PBE+D3(BJ) predicts that MoPtSe4 [P-6m2] has a mass density of 8.363 g/cm3, a ⟨dNN⟩ of 2.546 Å, an a-axis length of 3.357 Å, a lattice parameter c of 12.35 Å and a mean bond length between the Pt site and its 6 nearest neighbours of 2.546 Å.

PBEsol gives IrCuAl2 [P3m1] a mass density of 9.127 g/cm3, a ⟨dNN⟩ of 2.515 Å, an a-axis length of 2.811 Å, a lattice parameter c of 8.232 Å and a mean bond length between the Ir site and its 12 nearest neighbours of 2.699 Å.

r²SCAN predicts that Au2CuInBi [P3m1, trigonal] has a mass density of 12.28 g/cm3, a ⟨dNN⟩ of 2.756 Å, an a-axis length of 4.561 Å and a mean bond length between the Bi site and its 5 nearest neighbours of 2.877 Å.

r²SCAN predicts that PbTiO2Se [P4/mmm] has a mass density of 7.370 g/cm3, a ⟨dNN⟩ of 2.280 Å, an a-axis length of 3.993 Å, a lattice parameter c of 5.172 Å and a mean bond length between the Se site and its 2 nearest neighbours of 2.586 Å.

PBEsol predicts that LiScS2 [P-6m2, hexagonal] has a mass density of 2.353 g/cm3, a ⟨dNN⟩ of 2.499 Å, an a-axis length of 4.349 Å, a lattice parameter c of 4.998 Å and a mean bond length between the Sc site and its 4 nearest neighbours of 2.505 Å.

rev-vdW-DF2 gives Sn3GeS8 [P2/m] a mass density of 4.273 g/cm3, a ⟨dNN⟩ of 2.532 Å, an a-axis length of 6.283 Å, a length of lattice vector b of 3.626 Å, a lattice parameter c of 11.69 Å and an angle between the a and c axes of the conventional cell of 90.14 deg.

r²SCAN predicts that WP2 [Pa-3, cubic] has a mass density of 7.877 g/cm3, a ⟨dNN⟩ of 2.334 Å, an a-axis length of 5.918 Å and a shortest interatomic distance involving W of 2.485 Å. As measured, WP2 (phase not stated) has a density of 9.17 g/cm³ (X-ray).

PBE gives tetragonal BaC2 a mass density of 3.794 g/cm3, a ⟨dNN⟩ of 1.844 Å, an a-axis length of 4.408 Å, a lattice parameter c of 7.269 Å and a mean bond length between the Ba site and its 10 nearest neighbours of 3.145 Å. Measurements on BaC2 (I4/mmm) find a density of 3.9 g/cm³ (X-ray density) and a = 4.396, c = 7.109 Å (tetragonal, CaC2 type).

PBEsol gives VNiSi [F-43m] a mass density of 5.708 g/cm3, a ⟨dNN⟩ of 2.352 Å, an a-axis length of 5.432 Å and a mean bond length between the Ni site and its 8 nearest neighbours of 2.352 Å.

PBE predicts that gahnite (ZnAl2O4) (-0.8% [001] uniaxial strain) has a mass density of 4.465 g/cm3, a ⟨dNN⟩ of 1.932 Å, a distance from zinc to the closest atom in its first coordination shell of 1.973 Å, a longest Zn bond length in the first coordination shell of 1.973 Å and an average lateral strain of 0.284 %. When unstrained ZnAl2O4 (spinel, Fd-3m) is measured, the density is 4.58 g/cm³ (specific gravity).

PBEsol gives half-Heusler LaPtBi a mass density of 11.14 g/cm3, a ⟨dNN⟩ of 2.973 Å, an a-axis length of 6.866 Å and a mean bond length between the La site and its 4 nearest neighbours of 2.973 Å. Measurements on it find a = 6.867 Å.

PBEsol predicts that MgCd2CoO4 [R3m] (remark: not the ground state) has a mass density of 5.622 g/cm3, a ⟨dNN⟩ of 2.004 Å, an a-axis length of 3.347 Å, a lattice parameter c of 33.98 Å and a mean bond length between the Co site and its 4 nearest neighbours of 1.974 Å.

LDA gives LaTaO4 [P-4m2] a mass density of 8.845 g/cm3, a ⟨dNN⟩ of 2.151 Å, an a-axis length of 3.581 Å, a lattice parameter c of 5.619 Å and a mean bond length between the La site and its 4 nearest neighbours of 2.280 Å.

PBE gives Fe2CoPd [Amm2, orthorhombic] a mass density of 9.038 g/cm3, a ⟨dNN⟩ of 2.511 Å, an a-axis length of 6.947 Å, a length of lattice vector b of 3.852 Å, a lattice parameter c of 11.41 Å and a mean bond length between the Pd site and its 12 nearest neighbours of 2.651 Å.

PBE gives CeNi4Sn [Cmmm, orthorhombic] a mass density of 8.707 g/cm3, a ⟨dNN⟩ of 2.547 Å, an a-axis length of 5.124 Å, a length of lattice vector b of 8.807 Å, a lattice parameter c of 4.172 Å and a mean bond length between the Sn site and its 8 nearest neighbours of 2.612 Å.

r²SCAN predicts that Pb3As2O8 [C2, monoclinic] has a mass density of 7.467 g/cm3, a ⟨dNN⟩ of 1.867 Å, an a-axis length of 9.417 Å, a length of lattice vector b of 6.280 Å, a lattice parameter c of 7.496 Å and an angle between the a and c axes of the conventional cell of 115.5 deg. When Pb3As2O8 (phase not stated) is measured, the density is 7.8 g/cm³ (given as specific gravity).

PBEsol gives BiSb [P63mc] a mass density of 6.894 g/cm3, a ⟨dNN⟩ of 2.978 Å, an a-axis length of 5.293 Å, a lattice parameter c of 6.568 Å and a shortest interatomic distance involving Bi of 2.978 Å. Experiment gives BiSb (R-3m) a density of 8.392 g/cm³ (284.15 K, specific gravity of Bi-Sb alloy).

PBE predicts that Mn6IrCoN2 [Fm-3m, cubic] has a mass density of 9.526 g/cm3, a ⟨dNN⟩ of 2.034 Å, an a-axis length of 7.515 Å and a mean bond length between the Co site and its 12 nearest neighbours of 2.657 Å.

LDA gives W4N3 [I4/mmm, tetragonal] a mass density of 17.15 g/cm3, a ⟨dNN⟩ of 2.105 Å, an a-axis length of 4.201 Å, a lattice parameter c of 8.527 Å and a W-site bond distance averaged over the first neighbor shell of 2.136 Å.

r²SCAN predicts that Hf3Si3N8 [P31c] has a mass density of 6.545 g/cm3, a ⟨dNN⟩ of 1.816 Å, an a-axis length of 8.402 Å, a lattice parameter c of 6.073 Å and a mean bond length between the Hf site and its 4 nearest neighbours of 2.028 Å.

PBEsol predicts that ReCoGe2 [P21, monoclinic] has a mass density of 12.00 g/cm3, a ⟨dNN⟩ of 2.389 Å, an a-axis length of 4.798 Å, a length of lattice vector b of 4.681 Å, a lattice parameter c of 4.813 Å and an angle between the a and c axes of the conventional cell of 91.23 deg.

PBEsol gives WMoSi2C4 [P3m1] (P3m1 order with 10% unlike pairs) a mass density of 6.973 g/cm3, a ⟨dNN⟩ of 1.932 Å, an a-axis length of 3.092 Å and a lattice parameter c of 22.09 Å.

PBE gives tausonite (SrTiO3) (ε_biax = +1.5% in the (001) plane) a mass density of 4.874 g/cm3, a ⟨dNN⟩ of 2.140 Å, a distance from strontium to the closest atom in its first coordination shell of 2.796 Å, a longest Sr bond length in the first coordination shell of 2.829 Å and a strain perpendicular to the (001) plane of -0.889 %. In the lab, unstrained SrTiO3 (Pm-3m) shows a density of 5.122 g/cm³ (293 K).

PBEsol gives zinc-blende TaC a mass density of 11.66 g/cm3, a ⟨dNN⟩ of 2.074 Å, an a-axis length of 4.790 Å and a shortest interatomic distance involving Ta of 2.074 Å. Experimentally, TaC (NaCl type, Fm-3m) has a density of 14.49 g/cm³.